First-principles data

trigonal SbI3; PBE0; lattice parameter a: 7.833 Å; c: 22.743 Å; vs lab value: a = 7.5, c = 20.93 Å (DO5)
monoclinic K3Nb2AsSe11 [No. 9]; vdW-DF-cx; lattice parameter a: 14.822 Å; cell length b: 12.864 Å; c: 9.837 Å; unit-cell angle β: 99.72 °
Nb4AlC3 [P63/mmc]; hybrid DFT (HSE06); lattice parameter a: 3.127 Å; c: 24.116 Å; vs lab value: a = 3.13, c = 24.121 Å (powder, X-ray diffraction)
scheelite SrWO4 [No. 88]; r2SCAN+D3; lattice parameter a: 5.411 Å; c: 11.864 Å; vs lab value: a = 5.417, c = 11.956 Å (scheelite, powder, XRD Rietveld refinement)